| compound | symmetry | system | functional | remark | result | measured |
|---|---|---|---|---|---|---|
| CaLa$_{3}$Se$_{4}$ | Cmmm, no. 65 | - | PBEsol | - | density of states within about 0.2 eV of the Fermi level 0.500 states/eV per atom; shear modulus (Hill average) 35.98 GPa; Young's modulus (Hill average) 92.19 GPa; Poisson's ratio (Hill average) 0.281; longitudinal speed of sound in a polycrystal 4.442 km/s; transverse speed of sound in a polycrystal 2.451 km/s | - |
| Ti$_{2}$MnIr$_{2}$PdAl$_{2}$ | P$\bar{4}$m2, no. 115 | - | MACE-MPA-0 (machine-learned potential) | - | shear modulus (Hill average) 62.35 GPa; Young's modulus (Hill average) 167.2 GPa; elastic constant C11 296.9 GPa; elastic constant C12 96.37 GPa; elastic constant C13 162.2 GPa; elastic constant C33 175.2 GPa | - |
| Ga$_{2}$AlN$_{2}$P | P3m1, no. 156 | pressurized to 15 GPa | rMS-RPBEl | - | volume 12.7 Å³/atom | - |
| Li$_{2}$SnTe$_{3}$ | Cm, no. 8 | Cm ordered phase | PBEsol+D3(BJ) | doubtful: the gap is so narrow that the bands may be crossed or inverted | calculated band gap 0.11 eV | - |
| Y3PbB | Pm-3m | - | PET-OMat-S (machine-learned potential) | - | longitudinal speed of sound in a polycrystal 4.602 km/s; transverse speed of sound in a polycrystal 2.905 km/s; elastic Debye temperature 322.6 K | - |
| Cs$_{2}$MgSi | Cmcm, no. 63 | - | r2SCAN | - | transverse speed of sound in a polycrystal 1.330 km/s; elastic Debye temperature 127.0 K | - |
| rutile GeO2 | P42/mnm | - | MACE-MPA-0 (machine-learned potential) | - | shear modulus (Hill average) 129.6 GPa; Young's modulus (Hill average) 320.8 GPa; elastic constant C11 275.3 GPa; elastic constant C12 139.3 GPa; elastic constant C13 146.4 GPa; elastic constant C33 474.8 GPa | shear modulus 150 GPa (tetragonal), Young's modulus 378 GPa (tetragonal), C11 337.2 GPa (single crystal, ultrasonics), C12 188.2 GPa (rutile structure, 298 K), C13 187.4 GPa (rutile structure, 298 K), C33 599.4 GPa (rutile structure, 298 K) |
| C$_{10}$H$_{6}$As$_{4}$Te$_{4}$ | Fmmm, no. 69 | - | LDA | - | calculated band gap 0.34 eV | - |
| GdMnRuGe$_{2}$ | I$\bar{4}$m2, no. 119 | +1% (001) biaxial strain | PBEsol | - | density of states within about 0.2 eV of the Fermi level 0.363 states/eV per atom; spin polarisation near the Fermi level -30.78 %; largest spin moment on one atom 6.823 μB; energy relative to the unstrained cell 2.060 meV/atom; mean in-plane stress, positive in tension 2.075 GPa | - |
| Hf$_{4}$MnCu | P4/mmm, no. 123 | ε_[100] = +0.5%, uniaxial | r2SCAN | - | net magnetic moment 0.38 μB/atom | - |
| Hf$_{4}$BN$_{3}$ | Pm$\bar{3}$m, no. 221 | - | SevenNet-0 (machine-learned potential) | - | shear modulus (Hill average) 124.5 GPa; Young's modulus (Hill average) 325.6 GPa; elastic constant C11 540.0 GPa; elastic constant C12 152.8 GPa; elastic constant C44 91.96 GPa; Poisson's ratio (Hill average) 0.307 | - |
| Ir$_{5}$Co | Amm2, no. 38 | moments aligned ↑↑↓↓ | r2SCAN | - | density of states within about 0.4 eV of the Fermi level 1.069 states/eV per atom; largest spin moment on one atom 2.006 μB | - |
| zinc-blende GaN | F-43m | -1.6% uniaxial strain along [110] | Tersoff (force field) | - | energy relative to the unstrained cell 2.344 meV/atom; uniaxial stress, positive in tension -4.100 GPa | - |
| NaCu$_{2}$VSe$_{4}$ | P$\bar{4}$2m, no. 111 | - | MACE-MPA-0 (machine-learned potential) | without LO-TO splitting | highest zone-center phonon frequency 320 cm-1 | - |
| La$_{2}$Pd$_{4}$GaAl$_{3}$ | P$\bar{4}$m2, no. 115 | - | PBEsol | - | density 7.380 g/cm³; mean distance to the nearest neighbour 2.661 Å; lattice constant a 4.409 Å; lattice constant c 9.888 Å; mean distance from the Pd site to its first shell of neighbours 2.521 Å | - |
| Zr2CoNi | Amm2 | - | TPSS | - | calculated band gap 0.00 eV | - |